DFT results

As measured, ZrC (Fm-3m) has a volume of 12.98 Å³/atom (298 K, diffraction). We ran DFT-PBEsol on rock-salt ZrC (space group Fm-3m) and found that its average volume per atom is 13 Å³ per atom.